| compound | symmetry | case | measured | functional | remark | result |
|---|---|---|---|---|---|---|
| Si7C | Pm | - | - | DFT-PBEsol | without LO-TO splitting | highest zone-center phonon 704 cm⁻¹ |
| LuSi | Cmcm | - | - | optB88-vdW | - | volume 20.0 Å³ per atom |
| ZnMgPtSb | F-43m | on the lattice of LiMgPtSb | - | r2SCAN+SOC | - | density of states within about 0.2 eV of the Fermi level 0.466 states/eV per atom; mean Fermi velocity 7.038 10⁵ m/s |
| IrCu4Al5 | P4/m | - | - | LAK | - | formation energy -0.38 eV per atom |
| Ta4C | I41/amd | - | - | PET-OMAD-S (machine-learned potential) | - | volume 15.3 Å³ per atom |
| CaAgCuSi2 | I-4m2 | at 6 GPa | - | DFT-r2SCAN | - | density of states within about 0.2 eV of the Fermi level 0.255 states/eV per atom |
| MgAgCu2 | P4/mmm | - | - | DFT-r2SCAN | - | resistivity times mean free path, ρλ (in the basal plane) 7.705 10⁻¹⁶ Ω m²; resistivity times mean free path, ρλ (along c) 8.021 10⁻¹⁶ Ω m² |
| VC2 | P6/mmm | on the lattice of VB2 | - | DFT-HSE06 | - | magnetic moment 0.49 μB per atom |
| RbNaMgSe2 | I-4m2 | on the lattice of RbNaCdSe2 | - | DFT-HSE06 | - | calculated band gap 2.88 eV |
| ScCo2Al | Fm-3m | on the lattice of ScCo2Sn | - | DFT-r2SCAN | without LO-TO splitting | highest zone-center phonon 274 cm⁻¹ |
| CaRu2Ge2 | I4/mmm | - | - | DFT-HSE06 | - | calculated band gap 0.00 eV |
| LiNbRhIn | F-43m | - | - | DFT-PBEsol | without LO-TO splitting | highest zone-center phonon 415 cm⁻¹ |
| fluorite-type CoSi2 | Fm-3m | - | - | LAK | - | density of states within about 0.2 eV of the Fermi level 0.330 states/eV per atom; mean Fermi velocity 7.716 10⁵ m/s |
| Mg3Sc6HfTi2 | Cmmm | - | - | PET-MAD-S 1.6 (machine-learned potential) | - | volume 22.7 Å³ per atom |
| β-Ga2O3 | - | +1.5% biaxial strain in the (010) plane | unstrained Ga2O3 (β, C2/m): thermal conductivity 0.2 W/(cm K) | PET-OMAD-S (machine-learned potential) | - | mean lattice thermal conductivity at 300 K 14.05 W/(m K); mean lattice thermal conductivity at 300 K with a single isotope of each element 14.18 W/(m K) |
| FeB | P-6m2 | - | FeB (Pnma): volume 8.23 Å³/atom (300 K, diffraction) | DFT (LDA) | - | volume 7.7 Å³ per atom |
| Zr6GaSi | Pm-3 | - | - | DFT-HSE06 | - | calculated band gap 0.00 eV |
| Sc4BSe3 | Cmmm | - | - | r2SCAN+D3(BJ) | - | formation energy -1.62 eV per atom |
| BiAsO4 | I4_1/a | - | BiAsO4 (phase not stated): formation enthalpy -795.21 kJ/mol (298.15 K) | MACE-MPA-0 (machine-learned potential) | - | formation energy -1.47 eV per atom |
| SmYO2Br2 | Imma | -1% biaxial strain in the (001) plane | - | MACE-MPA-0+D3(BJ) (machine-learned potential) | - | energy relative to the unstrained cell 1.898 meV/atom; mean in-plane stress, positive in tension -1.504 GPa |
| VS | P-6m2 | - | - | rSCAN | - | density of states within about 0.2 eV of the Fermi level 0.738 states/eV per atom; mean Fermi velocity 3.533 10⁵ m/s |
| K3OBr | Pm-3m | - | - | DFT-PBEsol | - | electron effective mass 0.34 electron masses |
| NbIrZn | P-6m2 | - | - | DFT-PBEsol | - | bulk modulus 229 GPa |
| ordered Zn0.5Cd0.5Br2 | P222_1 | - | - | DFT-PBEsol | - | calculated band gap 2.84 eV |